DFT results

Within DFT (LDA), KNa2Cl3 (Immm) (+2% uniaxial strain along [100]) is found to have a computed band-gap energy of 4.86 eV.

Measurements on Pd (Fm-3m) find a volume of 14.71 Å³/atom (diffraction). fcc Pd was studied in GFN1-xTB (tight binding), where its V/N equals 15.8 A^3/atom.

Within PET-MAD-S 1.6 (machine-learned potential), CoCuSi₄ (R3̄m, #166) (+4.5% equibiaxial strain in (0001), other strain components zero) is found to have an E_strained − E_unstrained of 51.50 meV per atom and an average in-plane stress (σxx + σyy)/2 (tensile > 0) of 12.61 GPa.

Within DFT-r2SCAN, GeSi11 (Cm) is found to have a minimum first-shell distance around Si of 2.344 Å and a largest Si–ligand distance in the first coordination shell of 2.405 Å.

Within MS2, ordered Si₀.₅Sn₀.₅ (P6₃mc, #186) (2 GPa) is found to have a computed lowest direct bandgap of 0.711 eV.

NbMo3N4 (P-6m2) was studied in PET-OMat-S (machine-learned potential), where its elastic modulus C44 equals 231.8 GPa, its Poisson's ratio (Hill) equals 0.244, its polycrystalline longitudinal elastic wave velocity vl equals 8.464 km/s, its polycrystalline shear wave velocity equals 4.928 km/s and its ΘD (elastic) equals 747.3 K.

AgCuIn₄ (I422, #97) was studied in r2SCAN+D3(BJ), where its V/N equals 20.5 A^3/atom.

Within DFT-PBE, FePt₃B₄ (Pm, #6) is found to have a total DOS at the Fermi energy of 0.356 states/eV per atom, an electron spin polarization in an energy window around EF of -2.64 % and a maximum local spin moment of 0.876 μ_B.

TaMo₂ReS₈ (Pmm2, #25) was studied in PBE+D3(BJ), where its unit-cell parameter a equals 3.164 Å, its length of lattice vector b equals 12.11 Å, its cell length c equals 5.479 Å, its ρ equals 6.454 g cm⁻³, its nearest-neighbor distance averaged over all atoms equals 2.400 Å and its minimum first-shell distance around S equals 2.391 Å.

AgCuCr₂O₄ (C2/m, #12) was studied in SevenNet-l3i5+D3(BJ) (machine-learned potential), where its softest optical mode frequency at q = 0 (negative if unstable) equals 74.29 1/cm.

Within DFT (LDA), TiO₂ (P4₂/nmc, #137) (8 GPa) is found to have a softest optical mode frequency at q = 0 (negative if unstable) of -106.8 1/cm.

Within MACE-MPA-0 (machine-learned potential), Hf₂NbCr₂N₅ (R3m, #160) (-3% equibiaxial strain in (0001), other strain components zero) is found to have an E_strained − E_unstrained of 37.04 meV per atom and an average in-plane stress (σxx + σyy)/2 (tensile > 0) of -20.52 GPa.

MgZn3O4 (Pmm2) (-0.75% biaxial strain in the (001) plane) was studied in DFT-PBE (remark: doubtful), where its directionally averaged hole effective mass (harmonic mean) equals 0.598 m0.

SnGe₂Se₃ (P4/mmm, #123) was studied in DFT (LDA), where its V/N equals 23.3 A^3/atom.

Within optB88-vdW, TiSiO₄ (C2, #5) (remark: doubtful) is found to have a directionally averaged hole effective mass (harmonic mean) of 2.101 m0.

tetragonal rutile SnO₂ (+3.6% equibiaxial strain in (001), other strain components zero) was studied in LAK, where its E_strained − E_unstrained equals 36.03 meV per atom and its average in-plane stress (σxx + σyy)/2 (tensile > 0) equals 12.21 GPa.